{"compound": "CdZnSnO₄", "space_group": "Pmma, #51", "system": "uniaxially strained by -1% along [001]", "method": "DFT (PBEsol)", "volume [Å³/atom]": 12.8}
{"compound": "Cu₂CdGeTe₄", "space_group": "P1, #1", "method": "AM05", "remark": "doubtful: it includes the strain energy of another functional's geometry", "formation energy [eV/atom]": 0.01}
{"compound": "Zr₈V", "space_group": "I4/mmm, #139", "method": "HSE06 hybrid DFT", "remark": "not the ground state; doubtful", "density of states within about 0.2 eV of the Fermi level [states/eV per atom]": 1.151}
{"compound": "V₂CoNi₃", "space_group": "P4/mmm, #123", "method": "DFT (PBEsol)", "bulk modulus [GPa]": 228}
{"compound": "In4SeS", "space_group": "P-3m1", "method": "DFT-LDA", "density of states within about 0.4 eV of the Fermi level [states/eV per atom]": 0.278}
{"compound": "MnPt₉Au₂", "space_group": "P4/mmm, #123", "system": "(100) in-plane biaxial strain of -0.75%", "method": "OFR2", "density of states within about 0.4 eV of the Fermi level [states/eV per atom]": 0.919, "spin polarisation near the Fermi level [%]": 6.39, "largest spin moment on one atom [μB]": 3.820}
{"compound": "ZrS2", "space_group": "R-3m", "method": "HSE06+D3(BJ)", "calculated smallest direct gap [eV]": 2.476}
{"compound": "NaVBr₆", "space_group": "F4̄3m, #216", "method": "r2SCAN meta-GGA", "volume [Å³/atom]": 32.4}
{"compound": "carbon dioxide-III", "space_group": "Cmce, #64", "system": "at 2 GPa", "method": "r2SCAN+D3(BJ)", "calculated smallest direct gap [eV]": 8.151}
{"compound": "B₆P₃AsSb₂", "space_group": "P3m1, #156", "method": "r2SCANh", "calculated band gap [eV]": 0.86}
{"compound": "Ag2SnSiTe4", "space_group": "Ama2", "method": "PET-MAD-S 1.6 (machine-learned potential)", "volume [Å³/atom]": 33.7}
{"compound": "NaHg", "space_group": "R3̄m, #166", "method": "DFT-LDA", "remark": "doubtful: it includes the strain energy of another functional's geometry", "formation energy [eV/atom]": -0.16, "lab value": "NaHg (Cmcm): formation enthalpy -42.6 kJ/mol (298 K)"}
{"compound": "MgCdHg2S4", "space_group": "P3m1", "method": "DFT (PBEsol)", "remark": "doubtful: the gap is so narrow that the bands may be inverted", "mean electron effective mass [m_e]": 0.06}
{"compound": "SbGaO₃", "space_group": "Cm, #8", "method": "DFT-LDA", "volume [Å³/atom]": 12.4}
{"compound": "SrCd2N2", "space_group": "P-3m1", "method": "vdW-DF3-opt2", "formation energy [eV/atom]": -0.14}
{"compound": "LaH₂Br", "space_group": "R3̄m, #166", "method": "PBEsol+D3(BJ)", "bulk modulus [GPa]": 44}
{"compound": "Hg₃PbTe₄", "space_group": "Pm3̄m, #221", "method": "vdW-DF2", "density of states within about 0.2 eV of the Fermi level [states/eV per atom]": 0.726}
{"compound": "Co₂Ni₃Pt₃Al₄", "space_group": "Pm, #6", "method": "r2SCAN meta-GGA", "density of states within about 0.4 eV of the Fermi level [states/eV per atom]": 0.573, "spin polarisation near the Fermi level [%]": -29.69, "largest spin moment on one atom [μB]": 1.830}
{"compound": "Cd₆SSe₄Te", "space_group": "P3m1, #156", "method": "r2SCAN meta-GGA", "density of states within about 0.4 eV of the Fermi level [states/eV per atom]": 0.124}
{"compound": "dolomite CaMgC₂O₆", "space_group": "R3̄, #148", "method": "r2SCAN meta-GGA", "volume [Å³/atom]": 10.6, "lab value": "volume 10.67 Å³/atom (297 K, diffraction)"}
{"compound": "CoAgCu2Al6", "space_group": "P3m1", "method": "DFT-LDA", "calculated band gap [eV]": 0.00}
{"compound": "FeCoO₄", "space_group": "Imm2, #44", "method": "HSE06 hybrid DFT", "remark": "doubtful", "formation energy [eV/atom]": -1.00}
{"compound": "ordered Be₃Cd₀.₅Hg₀.₅S₄", "space_group": "F4̄3m, #216", "method": "r2SCAN-L", "onset of strong absorption (10 per μm) [eV]": 3.678, "reflectance at 589 nm [%]": 19.26, "refractive index at 589 nm": 2.564, "extinction coefficient at 589 nm": 0.000, "refractive index at 193 nm": 3.321, "extinction coefficient at 193 nm": 1.903}
{"compound": "Cu₃GaS₆", "space_group": "Cmmm, #65", "method": "DFT-LDA", "calculated band gap [eV]": 0.00}